First-principles data

* Sm2Ru (space group Pnma, orthorhombic): Meep, on r2SCAN contrast of the reticle's dense line/space pattern 92.9 %, mask ΔBF between two pitches 13.0 nm
* 4H hexagonal perovskite BaRhO3: r²SCAN volume per atom 13.8 A^3/atom [experiment: volume 13.78 Å³/atom (diffraction)]
* Y2IrGe (space group P21/m, monoclinic): r²SCAN volume per atom 22.4 A^3/atom
* Co5Si2B (space group I4/mcm, tetragonal): r²SCAN magnetic moment per atom 0.65 μ_B/atom